Crystal, Symmetry, Case, Theory, Result, observed
Ni2Cu3, C2/m, -1% uniaxial strain along [100], r²SCAN, longest Ni–neighbour distance in the first coordination sphere 2.516 Å; mean lateral strain ε_lat 0.275 %, -
La2NiCuSb4, P-4m2, -, PBEsol, volumetric mass density 7.746 g/cm3; mean nearest-neighbour distance 2.873 Å; length of lattice vector a 4.387 Å; unit cell dimension c 9.880 Å; mean distance d_avg of the 4 nearest atoms from the Ni site 2.580 Å, -
HfSi2C3, Cmc21, -, PET-OMAD-S (machine-learned potential), lowest optical phonon frequency at Γ (imaginary shown as negative) 121.5 cm^-1, -
CaMoO3 (calcium molybdenum oxide), Pm-3m, at 20 GPa, PBE, volume per atom 11.3 Å³ per atom, CaMoO3 (Pnma) at ambient pressure: volume = 11.84 Å³/atom (diffraction)
PbVO3 (lead vanadium oxide), Pm-3m, on the lattice of PbSbO3, WC, magnetic moment per atom 0.20 μ_B/atom, -
Ti4C3N, Pm-3m, -, PBE, Hill-averaged Poisson ratio 0.199; isotropic aggregate VP 10.17 km/s; transverse acoustic velocity vT in polycrystalline form 6.234 km/s; Debye temperature from elastic wave velocities 950.6 K, -
WCu, P4/mmm, -, rev-vdW-DF2, "near-Fermi-level density of states (DOS, window half-width ≈ 0.2 eV) 0.796 states/eV per atom; average Fermi velocity 4.886 10⁵ m/s", -
Ba2ZnBiSb (barium zinc bismuth antimonide), Ima2, -1.2% biaxial strain in the (100) plane, PBE, length of lattice vector a 7.175 Å; unit-cell edge length b 14.26 Å; unit cell dimension c 7.253 Å; volumetric mass density 6.004 g/cm3; mean nearest-neighbour distance 3.057 Å; minimum distance from Bi to its nearest neighbors 2.876 Å, -